Calculated properties

trigonal CrHf2N3 in P-3m1, #164, (0001) biaxial strain, ε = +1.5% by PET-OMat-S (machine-learned potential) → V/N 10.8 Å3/atom
trigonal GeSiSn in P-3m1, #164, -1.5% [11-20] uniaxial strain by PET-OMAD-S (machine-learned potential) → V/N 25.2 Å3/atom
cubic Cd2LiPt in Fm-3m, #225 by PET-OMAD-S (machine-learned potential) → V/N 16.7 Å3/atom
L12 AgAu3 by DFT (PBEsol) → V/N 16.9 Å3/atom
tetragonal InO4V in I41/a, #88, -0.75% [110] uniaxial strain by DFT (PBEsol) → V/N 10.9 Å3/atom; vs expt.: unstrained InO4V (Cmcm): volume 13.53 Å³/atom (diffraction)
tetragonal O6SnSr2Ti in I4/m, #87 by DFT (PBE) → V/N 13.0 Å3/atom
rhombohedral HS3Ta in R3m, #160, at 2 gigapascals by MACE-MPA-0 (machine-learned potential) → V/N 21.8 Å3/atom
cubic Mn2O7Ta2 in Fd-3m, #227, spin-polarized, FM by DFT (PBEsol) → V/N 12.1 Å3/atom